Within MACE-MPA-0 (machine-learned potential), Sr2CdO3 [Immm] is found to have a lowest optical phonon frequency at Γ (imaginary shown as negative) of -67.36 1/cm. Sc3Co6AlIn2 [C2/m] was studied in r2SCAN+rVV10, where its calculated band-gap energy equals 0.00 eV. 2-manganese tetraphosphide (+2% biaxial strain in (010), no Poisson relaxation) was studied in PBEsol, where its lowest optical phonon frequency at Γ (imaginary shown as negative) equals 161.3 1/cm. Within r²SCAN, B2 TiCo ([001]–[110] shear strain: +2.25%) is found to have a lowest optical phonon frequency at Γ (imaginary shown as negative) of 236.7 1/cm. Within LDA, Pd2B [C2/m] (at the lattice parameters of Ni2B) is found to have an electronic density of states near the Fermi level (within about 0.2 eV) of 0.232 states/eV per atom. barium hexafluorozirconate [Cmme] (-1.5% (001) biaxial strain) was studied in PET-OMat-S (machine-learned potential) (remark: without LO-TO splitting), where its highest Γ-point phonon frequency equals 536 1/cm. Within PET-OMAD-S (machine-learned potential), PbCd2Se3 [Imm2] is found to have a formation energy from the elements of -0.46 eV atom⁻¹. BaGe2Te3 [P-3m1] was studied in r²SCAN, where its formation energy from the elements equals -0.59 eV atom⁻¹. Within PBEsol, HfPdAgSn [F-43m] (remark: without LO-TO splitting) is found to have a highest Γ-point phonon frequency of 137 1/cm. ordered In0.5Ga0.5I3 [C2] was studied in PET-MAD-S 1.6+D3(BJ) (machine-learned potential), where its mean atomic volume equals 36.8 Å3/atom. Within r²SCAN, ordered In0.5GaAl0.5O3 [R-3] is found to have a formation energy from the elements of -2.23 eV atom⁻¹. Mg2Pd [P-3m1] was studied in r²SCAN, where its lattice constant a equals 4.580 angstrom, its unit-cell parameter c equals 5.729 angstrom, its crystallographic density Dx equals 4.948 g/cc and its average nearest-neighbor distance equals 2.748 angstrom. TiPtPdZn [I-4m2] was studied in BLYP, where its calculated band-gap energy equals 0.00 eV. In3GaN3Sb [Pmm2] was studied in LDA, where its formation energy from the elements equals -0.07 eV atom⁻¹. rhombohedral LaAlO3 [R-3c] (-1.5% biaxial strain in the (0001) plane) was studied in PBEsol, where its mean atomic volume equals 10.6 Å3/atom. In experiments on unstrained LaAlO3 (R-3c), the volume is 10.85 Å³/atom (diffraction). Sc2InBN4 [Pm] was studied in HSE06, where its calculated minimum direct band gap equals 2.177 eV. Ba2ZrGeO6 [P4/mmm] was studied in HSE06, where its calculated minimum direct band gap equals 3.738 eV. Within r²SCAN, BaCrNiAs2 [I-4m2] (at p = 4 GPa) (remark: doubtful) is found to have a calculated band-gap energy of 0.00 eV. Within r²SCAN, CdRh2Al [Fm-3m] is found to have an electronic density of states near the Fermi level (within about 0.2 eV) of 0.320 states/eV per atom and a mean Fermi speed of 6.913 10⁵ m/s. RbCu2VS4 [Ama2] ([100]–[010] shear strain: +4.5%) was studied in MACE-MPA-0 (machine-learned potential) (remark: without LO-TO splitting), where its highest Γ-point phonon frequency equals 439 1/cm. Within MACE-MPA-0 (machine-learned potential), TaPd2Ga [P4/mmm] (remark: without LO-TO splitting) is found to have a highest Γ-point phonon frequency of 186 1/cm. Within N12, CuAuIn2Te4 [I-4] is found to have a formation energy from the elements of -0.20 eV atom⁻¹. Within optPBE-vdW, HfScAu8Zn2 [P-1] is found to have an electronic density of states near the Fermi level (within about 0.4 eV) of 0.360 states/eV per atom and an energy relative to the composition-weighted average of HfAu4Zn and ScAu4Zn in their C2/m forms of -3.026 meV atom⁻¹. Within HSE06+D3, GaSCl [P21/m] is found to have an average Ga-site bond length (4 nearest neighbors) of 2.276 angstrom.